First-principles data

A-type Y2O3 in P-3m1 was studied in PW91 (remark: without LO-TO splitting), where its highest Γ-point phonon frequency equals 496 cm^-1. In experiments on Y2O3 (Ia-3), the highest zone-centre phonon is 592 cm⁻¹ (powder, Raman). 2H-silicon was studied in PET-OMat-S (machine-learned potential) (remark: without LO-TO splitting), where its highest Γ-point phonon frequency equals 506 cm^-1. As measured, Si (P63/mmc) has a highest zone-centre phonon of 516 cm⁻¹ (4-layer polytype, powder, Raman at room temperature).